{"formula": "MnP-type RhGe", "observed": "volume = 15.01 Å³/atom (diffraction)", "xc": "DFT-r2SCAN", "cell volume per atom [A^3/atom]": 15.1}
{"formula": "Ac3Pd2As2", "sg": "R-3m, #166", "xc": "DFT-r2SCAN", "cell volume per atom [A^3/atom]": 29.5}
{"formula": "ErYRh2", "sg": "Fm-3m, #225", "xc": "DFT-r2SCAN", "cell volume per atom [A^3/atom]": 19.5}
{"formula": "Ba2TeCl2", "sg": "P-3m1", "xc": "r2SCAN+rVV10", "cell volume per atom [A^3/atom]": 36.6}
{"formula": "Li2MgS2", "sg": "P-3m1", "xc": "r2SCAN+rVV10", "cell volume per atom [A^3/atom]": 15.9}
{"formula": "Ni2ZnGe", "sg": "Fm-3m", "xc": "DFT-PBE", "cell volume per atom [A^3/atom]": 12.3}
{"formula": "KBCl4", "sg": "Cmcm, #63", "xc": "r2SCAN+rVV10", "cell volume per atom [A^3/atom]": 27.0}
{"formula": "Hf4HgC3Bi2", "sg": "P-3m1", "xc": "r2SCAN+rVV10", "cell volume per atom [A^3/atom]": 18.6}
{"formula": "CsPbZrF7", "sg": "C2/m", "xc": "DFT-r2SCAN", "cell volume per atom [A^3/atom]": 18.7}
{"formula": "Y3Pd2", "sg": "R-3, #148", "xc": "DFT-r2SCAN", "cell volume per atom [A^3/atom]": 24.5}
{"formula": "KAu(IO3)4", "sg": "P-1, #2", "xc": "DFT-r2SCAN", "cell volume per atom [A^3/atom]": 16.2}
{"formula": "Ca3PBrCl2", "sg": "P4/mmm", "xc": "DFT-r2SCAN", "cell volume per atom [A^3/atom]": 27.1}
{"formula": "Au6In3Pb", "sg": "P-3m1, #164", "xc": "DFT-r2SCAN", "cell volume per atom [A^3/atom]": 22.1}
{"formula": "ThIrP", "sg": "I4_1md, #109", "xc": "DFT-r2SCAN", "cell volume per atom [A^3/atom]": 20.1}
{"formula": "LaF3", "sg": "P6_3/mmc, #194", "observed": "volume = 13.70 Å³/atom (diffraction)", "xc": "DFT-r2SCAN", "cell volume per atom [A^3/atom]": 13.8}
{"formula": "MgGa2GeO6", "sg": "R3, #146", "xc": "r2SCAN+rVV10", "cell volume per atom [A^3/atom]": 9.5}
{"formula": "PdSiI4", "sg": "I-4, #82", "xc": "r2SCAN+rVV10", "cell volume per atom [A^3/atom]": 35.3}
{"formula": "LaTbNi2Si4", "sg": "Amm2, #38", "xc": "DFT-r2SCAN", "cell volume per atom [A^3/atom]": 17.4}
{"formula": "Sc2O2Se", "sg": "I4/mmm, #139", "xc": "r2SCAN+rVV10", "cell volume per atom [A^3/atom]": 14.6}
{"formula": "K2ZrTeO6", "sg": "Fm-3m", "xc": "DFT-r2SCAN", "cell volume per atom [A^3/atom]": 12.9}
{"formula": "Pt2B2O", "sg": "I4/mmm, #139", "xc": "DFT-PBE", "cell volume per atom [A^3/atom]": 14.3}
{"formula": "MgPoO3", "sg": "Pnma", "xc": "DFT-r2SCAN", "cell volume per atom [A^3/atom]": 12.1}
{"formula": "ordered Ta0.5Nb0.5C", "sg": "I4_1/amd, #141", "xc": "DFT-r2SCAN", "cell volume per atom [A^3/atom]": 11.2}
{"formula": "Ba3AuH5", "sg": "P-6m2, #187", "xc": "DFT-r2SCAN", "cell volume per atom [A^3/atom]": 20.2}